DFT results

We ran PBE on a neutral missing cadmium atom in ordered Mg0.5CdZn0.5SO (Amm2, orthorhombic) (32-atom supercell, referenced to the pure elements) and found that its ΔE_f is 4.50 eV. We ran r²SCAN+rVV10 on Zn2Ni2TiSiO8 (Imm2) and found that its average volume per atom is 9.9 Å³ per atom. We ran PBEsol on PdNa2C2 (P-3m1, trigonal) and found that its average volume per atom is 17.9 Å³ per atom. We ran LDA on a (100)-oriented surface of GaTiSb (Fdd2, orthorhombic) (film thickness 7.9 Å) and found that its γ_surf is 1.52 J m-2. We ran PBE on a neutral missing indium atom in ordered In0.25Ga0.75N (P63mc, hexagonal) (32-site supercell) and found that its calculated largest gap near E_F is 0.390 eV and its calculated energy separation between the highest filled and lowest empty states is 0.043 eV. Experimentally, In0.25Ga0.75N (alloy, P63mc) has a band gap of 2.55 eV (film, 105 nm, 295 K, optical transmission). When Pb2SeS (P4/mmm) is calculated with PBEsol, the frequency of the highest optical mode at Γ in the computed cell is 101.8 cm⁻¹ and the formation energy referenced to the Fm-3m phases of PbS and PbSe is 12.96 meV atom⁻¹. When the (001) surface of rock-salt HfN (Fm-3m) (13.6 Å film) is calculated with PBE, the mean nearest-neighbour distance is 2.222 angstrom, the geometric slab thickness excluding atomic radii is 11.52 angstrom and the minimum atomic pair distance r_min is 2.127 angstrom. When a (11-20)-oriented surface of CuPt-ordered Ga0.5Al0.5As (film thickness 10.1 Å) is calculated with LDA (remark: doubtful: it includes the strain energy of another functional's geometry), the γ_surf is 0.88 J m-2.